Calculated properties

crystal; space group; functional; volume [Å3/atom]; measured
Nb3Ga2; P4/mbm; r²SCAN; 17; volume = 16.77 Å³/atom (diffraction)